First-principles data

With rigid-ion Morse (force field), we obtain for Ba2GeO4 [Ama2] (remark: without LO-TO splitting) a top zone-centre optical mode of 873 1/cm.
Calculations on Fe4CoSn4 [I4/m] with MACE-MPA-0 (machine-learned potential) (remark: without LO-TO splitting) yield a top zone-centre optical mode of 227 1/cm.
Calculations on PtVGeSi [P4mm] with PET-OMat-S (machine-learned potential) (remark: without LO-TO splitting) yield a top zone-centre optical mode of 303 1/cm.
Calculations on ordered Hf0.5Ti0.5O2 [P-421m] (biaxially strained by +0.5% in the (001) plane) with DFT-PBEsol (remark: without LO-TO splitting) yield a top zone-centre optical mode of 791 1/cm.
With SevenNet-0 (machine-learned potential), we obtain for VMn2Ge [P4/mmm] (remark: doubtful: it relaxed to a cell whose proportions differ from the given one's by over 8%; without LO-TO splitting) a top zone-centre optical mode of 213 1/cm.
With SevenNet-l3i5 (machine-learned potential), we obtain for VSi2C3 [Cm] (remark: without LO-TO splitting) a top zone-centre optical mode of 813 1/cm.
With MACE-MPA-0 (machine-learned potential), we obtain for Co2Ni2GaSb [P-6m2] (remark: without LO-TO splitting) a top zone-centre optical mode of 280 1/cm.
Experiment gives Rb2SiH6 (Fm-3m) a highest zone-centre phonon of 1742 cm⁻¹ (powder, Raman). Calculations on Rb2SiH6 [Fm-3m] with DFT-PBEsol (remark: without LO-TO splitting) yield a top zone-centre optical mode of 1747 1/cm.
With PET-OMAD-S (machine-learned potential), we obtain for CaSn2S3 [I4/mmm] (remark: without LO-TO splitting) a top zone-centre optical mode of 224 1/cm.
Calculations on Ti2FeAuCo2Al2 [P-4m2] with DFT-PBEsol (remark: not the ground state; without LO-TO splitting) yield a top zone-centre optical mode of 352 1/cm.
With PET-OMat-S (machine-learned potential), we obtain for V2Fe [I4/mmm] (remark: without LO-TO splitting) a top zone-centre optical mode of 344 1/cm.
With PET-OMat-S (machine-learned potential), we obtain for MnFe4Ni3 [C2] (remark: without LO-TO splitting) a top zone-centre optical mode of 282 1/cm.